Calculated properties

According to r²SCAN, full-Heusler SnCo2Sc has a magnetisation μ0M in r2SCAN of 0.00 T.
At the HSEsol level, double perovskite Cs2AgGaBr6 (Fm-3m) shows a computed least direct gap of 1.04 eV, a density of 5.01 g/cm³ and an energy above competing phases of 63 meV/atom.
According to r²SCAN, AlB2-type scandium diboride has a shear modulus of 204.1 GPa and a Young's modulus of 455 GPa. Experimentally, it has a Young's modulus of 480 GPa (experiment quoted from Levchenko et al.).
According to r²SCAN, tetragonal Fe2BaNaO6 (P4/mmm, tetragonal) has a net moment of 0.78 μB/atom.
At the r2SCAN+U level, Li2Co5O8 (C2/m) shows a density of 5.52 g/cm³ and an energy above competing phases of 64 meV/atom.
At the HSE06 level, cubic ReThNaH6 (F-43m, cubic) shows a computed band gap of 3.08 eV.
According to r2SCAN+U, trigonal Ni2CdO3 (P-3m1, trigonal) has a density of 7.42 g/cm³ and an energy above competing phases of 58 meV/atom.
At the r2SCAN+U level, RbFe2SbO5 (P2/c) shows a density of 4.76 g/cm³ and an energy above competing phases of 68 meV/atom.
At the r²SCAN level, monoclinic Cu2BaO3 (C2/c, monoclinic) shows a density of 5.82 g/cm³, a cohesive energy of 4.53 eV/atom and a states at Fermi level of 0.058 per eV per atom.
At the r2SCAN+U level, triclinic AuNiF4 (P-1, triclinic) shows an energy of formation of -1.60 eV/atom.
According to r²SCAN, orthorhombic In4Rh2Hf5 (Pbam, orthorhombic) has a net moment of 0.00 μB/atom.
According to PBE, NaAg2TaO4 (C2/c) has an energy of formation of -1.67 eV/atom.
According to r2SCAN+U, trigonal manganese(II) selenite (P-31m, trigonal) has a density of 3.13 g/cm³.
At the HSE06 level, Mg3CrS4 (I4/mcm) shows a computed least direct gap of 2.29 eV and a density of 3.02 g/cm³.
According to r2SCAN+rVV10, tetragonal Mn3AgSe4 (I-42m, tetragonal) has a net moment of 1.75 μB/atom.
At the r2SCAN+U level, Mn3Cr3O8 (C2/m) shows a largest atomic moment of 3.97 μB, a magnetisation of 0.23 T and a lead of parallel spins over the best other order of -26 meV per magnetic atom.
At the PBE level, monoclinic IrSm2LiO6 (P21/c, monoclinic) (remark: 4f moments left out) shows a net moment of 0.00 μB/atom.
According to r2SCAN+rVV10, Na5CrBr8 (Cmmm) has a volume of 27.8 Å³/atom.
According to rev-vdW-DF2, trigonal titanium(II) chloride (P-3m1, trigonal) has a net moment of 0.00 μB/atom.
At the r²SCAN level, Rb2NaInF6 (Fm-3m) shows a bulk modulus of 45 GPa.
At the HSE06 level, rhombohedral tungsten disulphide (R-3m, rhombohedral) shows a computed least direct gap of 2.33 eV. Experimentally, WS2 (phase not stated) has a smallest direct gap of 1.93 eV (single crystal, 5 K, exciton transition at K point, optical absorption).
At the r²SCAN level, hexagonal zirconium trihydride (P63/mmc, hexagonal) shows a density of 5.54 g/cm³, an energy above competing phases of 246 meV/atom, a cohesive energy of 3.40 eV/atom and a states at Fermi level of 0.29 per eV per atom.
According to HSE06, tetragonal InMn2CuTe4 (I-42m, tetragonal) has a computed least direct gap of 1.84 eV.
According to PBE, orthorhombic rhenium diboride (Pmmn, orthorhombic) has a net moment of 0.00 μB/atom.
According to r²SCAN, tetragonal Co13La6Sb (I4/mcm, tetragonal) has a computed band gap of 0.00 eV.
At the HSE06 level, triclinic Hf5Lu2O13 (P1, triclinic) shows a computed band gap of 6.22 eV.
According to evGW0, monoclinic Ca(HSO4)2·H2O (C2, monoclinic) has a computed band gap of 10.19 eV.
At the r2SCAN+U+rVV10 level, tetragonal CoBa2O3I (P4/nmm, tetragonal) shows a largest atomic moment of 2.11 μB and a magnetisation of 0.17 T.
According to r²SCAN, monoclinic Lu2GeO5 (C2/c, monoclinic) has a net moment of 0.00 μB/atom.
At the r2SCANh level, triclinic NbTaO2N2 (P-1, triclinic) shows a computed band gap of 2.80 eV.
According to r²SCAN, Ta3Mo2C4 (R-3m) has a density of 12.49 g/cm³, an energy above competing phases of 17 meV/atom, a cohesive energy of 7.77 eV/atom and a states at Fermi level of 0.37 per eV per atom.
At the rev-vdW-DF2 level, Cs2TiI6 (P-3m1) shows an energy of formation of -1.15 eV/atom.